How well do first-principles methods describe SrCuSn2 (Cmcm)?

Volume
- experiment: 25.24 Å³/atom (diffraction)
- calculated, r²SCAN: 25.47 Å³/atom
- calculated, PET-OMat-S (machine-learned potential): 26.09 Å³/atom
- calculated, PBEsol: 24.7 Å³/atom
- calculated, PBE: 26.13 Å³/atom
- calculated, r2SCAN+rVV10: 25.05 Å³/atom